Computed values

SevenNet-0 (machine-learned potential) run on Hf4Fe (I4/m), at 6 GPa (remark: without LO-TO splitting) finished: maximum zone-center phonon frequency (no LO-TO splitting) = 158 1/cm
PBEsol run on wurtzite aluminum arsenide, -1.2% [0001] uniaxial strain (remark: without LO-TO splitting) finished: maximum zone-center phonon frequency (no LO-TO splitting) = 362 1/cm; vs observed: unstrained AlAs (zinc blende, F-43m): highest zone-centre phonon 363 cm⁻¹ (Raman)